Q: What does G0W0@r²SCAN give for Ba2Cd3O5 (C2/m, No. 12) (start: r²SCAN)?
A: The lowest direct Eg^QP (G0W0 from r2SCAN) is 2.58 eV and the Eg,dir − Eg (G0W0 on r2SCAN) is 0.60 eV.

Q: What does G0W0@r²SCAN give for 2H-WSeS (start: r²SCAN)?
A: The lowest direct Eg^QP (G0W0 from r2SCAN) is 2.10 eV and the Eg,dir − Eg (G0W0 on r2SCAN) is 0.45 eV.
In experiments on WSeS (alloy, P63/mmc), the optical gap is 1.77 eV (1 layer, micro-photoluminescence peak).

Q: What does G0W0@r²SCAN give for P2O5 (P321, No. 150)?
A: The lowest direct Eg^QP (G0W0 from r2SCAN) is 8.21 eV and the Eg,dir − Eg (G0W0 on r2SCAN) is 0.03 eV.

Task: estimate the G0W0@r²SCAN result for HgInGaSe2S2 (C2, No. 5) (start: r²SCAN).
Answer: lowest direct Eg^QP (G0W0 from r2SCAN) 2.12 eV and Eg,dir − Eg (G0W0 on r2SCAN) 0.00 eV

Q: What does G0W0@r²SCAN give for Cs4SrHgF8 (P4/mbm, No. 127) (start: r²SCAN)?
A: The lowest direct Eg^QP (G0W0 from r2SCAN) is 5.40 eV and the Eg,dir − Eg (G0W0 on r2SCAN) is 0.00 eV.

Q: What does G0W0@r²SCAN give for PdPtS4 (P21/c, No. 14) (start: r²SCAN)?
A: The lowest direct Eg^QP (G0W0 from r2SCAN) is 1.86 eV and the Eg,dir − Eg (G0W0 on r2SCAN) is 0.71 eV.

Q: What does G0W0@r²SCAN give for Li6Be2O5 (P-1, No. 2)?
A: The lowest direct Eg^QP (G0W0 from r2SCAN) is 8.43 eV and the Eg,dir − Eg (G0W0 on r2SCAN) is 0.05 eV.

Task: estimate the G0W0@r²SCAN result for KInSe2 (I4/mcm, No. 140) (start: r²SCAN).
Answer: lowest direct Eg^QP (G0W0 from r2SCAN) 3.24 eV and Eg,dir − Eg (G0W0 on r2SCAN) 0.05 eV
As measured, KInSe2 (C2/c) has an optical gap of 2.71 eV (at an unstated temperature, from a Tauc plot of absorption, on a film).